According to DFT-LDA, a neutral Ag vacancy in cubic Cs2RbAgF6 (space group Fm-3m, #225) (supercell of 40 atoms) (remark: doubtful: the average over energy may be far from the value at the Fermi level itself, and can even change the other way) has a DOS within ~0.4 eV of EF of 0.581 states/eV per atom.
At the HSE06@PBE level, rhombohedral SiGe(0001) surface (space group R-3m, #166) (slab thickness 19.2 Å, H-passivated) shows a calculated direct gap Eg,dir of 1.681 eV.
At the PBE0 level, Ba2ZrTiO6 (space group P4mm) shows a calculated widest DOS gap near the Fermi level EF of 4.614 eV and a calculated HOMO-LUMO gap of 4.614 eV. In experiments on Ba2ZrTiO6 (alloy, Pm-3m), the band gap is 3.3 eV (diffuse reflectance).
At the DFT (PBEsol) level, monoclinic In3Al2GaP3As3(0 1 0) surface (space group Cm, #8) (t_film = 18.4 Å) shows an electron affinity χ of 4.20 eV.
At the DFT (PBE) level, Ga replacing Hg in cubic SrHg (space group Pm-3m, #221) (1 of 16 replaced) shows a substitution energy E_sub of 0.32 eV.
At the r2SCAN meta-GGA level, orthorhombic BaGeO3(0 0 1) surface (t_film = 19.3 Å) shows a mean NN distance of 1.925 Å, a vertical distance between the film's topmost and bottommost nuclei of 17.21 Å and a separation of the closest pair of atoms of 1.710 Å.
According to DFT (PBEsol), the (110) surface of KInS2 (space group I-42d) (5.1 Å film) has a surface energy of 0.20 J/m².
According to DFT (PBEsol), scheelite-type BaWO4 (space group I41/a, #88) has a static dielectric constant of 9.4. As measured, BaWO4 (I41/a) has a static permittivity of 8 (ceramic, microwave frequency).
According to HSE06@PBE, the (010) surface of Cd3SeTe2 (space group Imm2) (13.5 Å film) has an electron affinity χ of 4.03 eV.
At the EAM (force field) level, tetragonal Fe2PtPd (space group I4/mmm, #139) (remark: without LO-TO splitting) shows a highest optical phonon frequency at Γ of 247 cm^-1.
According to DFT (PBEsol), the (010) surface of CdZn4S4Te (space group R3m) (6.0 Å film) (remark: doubtful: it includes the strain energy of another functional's geometry) has a surface energy of 0.44 J/m².
At the DFT (PBE) level, rhombohedral Fe2O3(0001) surface (space group R-3c, #167) (t_film = 8.9 Å) (remark: doubtful) shows a DOS within ~0.2 eV of EF of 0.888 states/eV per atom and a degree of spin polarisation around EF of -70.53 %.
At the vdW-DF level, B1 MgO(0 0 1) surface (t_film = 10.6 Å) shows an electron affinity χ of 1.44 eV. As measured, MgO (Fm-3m) has an electron affinity of 1 eV.
According to vdW-DF-cx, neutral C at an interstitial site in orthorhombic Ti3MoAl8 (space group Imm2, #44) (supercell of 24 atoms) has a DOS within ~0.4 eV of EF of 0.514 states/eV per atom.
At the r2SCAN+SOC level, a (11-20)-oriented slab of ThHg2 (~7 Å thick, outermost Hg replaced by Cd) shows a DOS within ~0.2 eV of EF of 0.949 states/eV per atom.
According to PBE+D3(BJ), Si replacing P in hexagonal InVP2Br2 (space group P-6m2, #187) (with 25% silicon) has a lattice parameter a of 3.671 Å, a c-axis lattice parameter of 11.73 Å, an average nearest-neighbor distance at the 4-coordinate dopant site of 2.464 Å and a volumetric strain based on volume per atom of -0.052 %.